compound, space group, case, functional, average volume per atom [Å³/atom], experiment
AgAuRu2Se5, Pca21, -, r²SCAN+rVV10, 18.5, -
SrGa2O3Se, P-31c, -, r²SCANh, 17.0, -
ScBi3As4, Pc, -, r²SCAN+rVV10, 26.4, -
Ca4SnO5, C2/m, -, DFT (r2SCAN), 15.1, -
Ir2VO7, P21/c, -, r²SCAN+rVV10, 10.4, -
K2NaScAl2V8Si14O46, P1, -, r²SCAN+U+rVV10, 17.1, -
AlB, R-3m, -, DFT (r2SCAN), 12.9, -
Mg3TcRuIn5, R3m, non-spin-polarized, DFT (r2SCAN), 24.0, -
CoSnGe, P21, -, DFT (r2SCAN), 20.6, -
NbMn3Os2, C2/m, -, DFT (r2SCAN), 14.6, -
Ti2Ni4P3, Pnma, -, r²SCAN+rVV10, 11.8, -
ordered Ba0.5Sr1.5TiTcO6, P4/mmm, -, DFT (r2SCAN), 12.3, -
NiFe2SiO6, Pna21, -, r²SCAN+U, 10.4, -
ZrNbMoS5, P1, -, r²SCAN+rVV10, 18.8, -
Cr4B, P4/mcc, -, DFT (r2SCAN), 12.6, -
Y5C3P, P2/m, -, DFT (r2SCAN), 19.4, -
CrHfO5, Pnma, -, r²SCAN+rVV10, 14.0, -
YScTe3, C2/c, -, r²SCAN+rVV10, 32.1, -
Li2Ti2VN5, Cc, -, DFT (r2SCAN), 10.7, -
Hf3O4, Imm2, -, DFT (r2SCAN), 12.8, -
NdFeTe3, P4/nmm, -, r²SCAN+rVV10, 28.8, -
thallium bismuth ditelluride, R-3m, -, DFT (r2SCAN), 35.9, -
La2Mg3Ge3, Pnma, -, DFT (r2SCAN), 25.2, -
Zn2(SeO3)(SeO4), P1, -, DFT (r2SCAN), 14.2, -
MgCr2C, P63/mmc, -, DFT (r2SCAN), 13.4, -
Mn3GaB, Pm-3m, -, DFT (r2SCAN), 13.1, -
Ta6AlBi, F4132, -, DFT (r2SCAN), 18.4, -
SbAsSe4, C2/m, -, r²SCAN+rVV10, 26.2, -
YVO4, I41/amd, -, DFT (r2SCAN), 13.3, volume 13.28 Å³/atom (diffraction)
Co3C2, P-3m1, -, DFT (r2SCAN), 8.8, -
Mg3WP4, Pca21, -, r²SCAN+rVV10, 18.9, -
Ca2Ga(CN2)2N, P21/m, -, DFT (r2SCAN), 13.9, -